DFT results

formula, symmetry, theory, volume per atom [A^3/atom], experimental value
beta-MoB, -, r²SCAN, 10, MoB (I41/amd): volume = 10.23 Å³/atom (diffraction)
CsCrO3Cl, P21/c, r²SCAN, 23, -
rock-salt MnO, Fm-3m, r2SCAN+U, 11, volume = 10.99 Å³/atom (diffraction)
Nb5Si2As, I4/mcm, r2SCAN+rVV10, 16, -
scrutinyite (PbO2), -, r²SCAN, 14, volume = 13.49 Å³/atom (diffraction)
LuBi2O4Cl, P4/mmm, r²SCAN, 16, volume = 16.18 Å³/atom (diffraction)
MgPd4Au4 intermetallic, I4/mmm, r²SCAN, 16, -
La4Ir intermetallic, I4_1/amd, GGA-PBEsol, 33, -